First-principles data

Task: estimate the rVV10 result for PN2F5 [P1] (remark: doubtful).
Answer: cell volume per atom 15.9 Å³/atom

Q: What does r²SCAN give for rhombohedral Al1 Co1 F6 [R-3, no. 148]?
A: The cell volume per atom is 11.3 Å³/atom.

Q: What does SCAN give for trigonal Mg2 S3 Te1 Zn2 [P3m1, no. 156] (under an applied pressure of 4 GPa) (remark: doubtful: the cell isn't fully relaxed)?
A: The cell volume per atom is 21.8 Å³/atom.

Q: What does r²SCAN give for ScCa2BiO6 [R3]?
A: The cell volume per atom is 13.2 Å³/atom.

Q: What does r2SCAN+rVV10+SOC give for rhombohedral Al4 S2 Se1 Te1 [R3m, no. 160] (under an applied pressure of 4 GPa)?
A: The cell volume per atom is 22.6 Å³/atom.

Task: estimate the PBEsol result for orthorhombic Co1 Fe2 Ni1 [F222, no. 22].
Answer: cell volume per atom 10.8 Å³/atom

Task: estimate the LDA result for monoclinic In4 S3 Se1 [Cm, no. 8] ((100)-plane biaxial strain: +0.5%).
Answer: cell volume per atom 26.2 Å³/atom

Task: estimate the HSE06 result for orthorhombic dicobalt nitride [Pnnm, no. 58].
Answer: cell volume per atom 8.7 Å³/atom
Experiment gives it a volume of 9.52 Å³/atom (diffraction).

Q: What does PET-OMat-S (machine-learned potential) give for hexagonal La1 Sr1 [P-6m2, no. 187]?
A: The cell volume per atom is 44.4 Å³/atom.

Task: estimate the r2SCAN-L result for NbPd4 [I4/m].
Answer: cell volume per atom 15.5 Å³/atom

Q: What does LDA give for trigonal Mg4 S7 Se1 Zn4 [P3m1, no. 156]?
A: The cell volume per atom is 20.6 Å³/atom.

Q: What does r2SCANh+SOC give for monoclinic As1 Li1 S1 Se1 [Pm, no. 6]?
A: The cell volume per atom is 20.8 Å³/atom.

Q: What does PBEsol give for tetragonal B1 Nb1 O4 [I-4, no. 82]?
A: The cell volume per atom is 18.3 Å³/atom.
When B1 Nb1 O4 (I41/amd) is measured, the volume is 8.81 Å³/atom (diffraction).

Q: What does r2SCAN-L give for face-centered cubic ruthenium?
A: The cell volume per atom is 13.8 Å³/atom.
As measured, Ru (P63/mmc) has a volume of 13.55 Å³/atom (diffraction).

Q: What does HSE06+D3 give for triclinic Al2 Br1 I1 S2 [P1, no. 1]?
A: The cell volume per atom is 30.0 Å³/atom.

Task: estimate the HSE06 result for pyrochlore-type scandium disilicate.
Answer: cell volume per atom 9.1 Å³/atom
Experimentally, Sc2Si2O7 (C2/m) has a volume of 11.47 Å³/atom (diffraction).

Q: What does HSE06 give for LaAuZnSb2 [P3m1]?
A: The cell volume per atom is 27.9 Å³/atom.

Task: estimate the OFR2 result for orthorhombic Au1 In1 Ni1 [Imma, no. 74].
Answer: cell volume per atom 18.0 Å³/atom

Q: What does BEEF-vdW give for tetragonal Ca1 Co2 Si2 [I4/mmm, no. 139] ((001)-plane biaxial strain: +1.2%)?
A: The cell volume per atom is 15.3 Å³/atom.

Task: estimate the PET-OMAD-S+D3(BJ) (machine-learned potential) result for monoclinic H1 I1 K2 Se1 [P21/m, no. 11].
Answer: cell volume per atom 29.0 Å³/atom

Task: estimate the r²SCAN result for Ca8SnGeP2 [I4/mmm] (at 1 GPa).
Answer: cell volume per atom 29.0 Å³/atom

Q: What does PBEsol give for cubic Hf1 In1 Mg1 Pd1 [F-43m, no. 216]?
A: The cell volume per atom is 18.6 Å³/atom.

Task: estimate the r²SCAN result for cubic In1 Rh2 Sc1 [Fm-3m, no. 225].
Answer: cell volume per atom 16.3 Å³/atom

Task: estimate the PBEsol result for In3BN2P2 [P-4m2] (-0.75% biaxial strain in the (001) plane).
Answer: cell volume per atom 16.4 Å³/atom

Q: What does HISS give for hP12-tungsten diboride?
A: The cell volume per atom is 9.0 Å³/atom.
As measured, it has a volume of 8.91 Å³/atom (diffraction).

Task: estimate the PET-MAD-S 1.6 (machine-learned potential) result for hexagonal Ag1 Ga1 Hf4 N2 [P-6m2, no. 187].
Answer: cell volume per atom 15.8 Å³/atom

Task: estimate the r2SCAN+SOC result for tetragonal Ga1 Nb2 Ti1 [P4/mmm, no. 123].
Answer: cell volume per atom 16.8 Å³/atom

Task: estimate the PBEsol result for rhombohedral Cl6 Pb1 Pd1 [R-3m, no. 166].
Answer: cell volume per atom 28.3 Å³/atom

Q: What does PBEsol give for Be2Zn3CdSe4Te2 [P1]?
A: The cell volume per atom is 22.9 Å³/atom.

Task: estimate the PBEsol result for monoclinic Al3 As1 In1 N3 [Pm, no. 6].
Answer: cell volume per atom 14.1 Å³/atom

Task: estimate the PET-OMat-S (machine-learned potential) result for trigonal Ca3 S4 Te2 Zn3 [P3m1, no. 156].
Answer: cell volume per atom 28.4 Å³/atom

Q: What does PBEsol give for trigonal Pb2 Se3 Sr1 [P-3m1, no. 164]?
A: The cell volume per atom is 29.1 Å³/atom.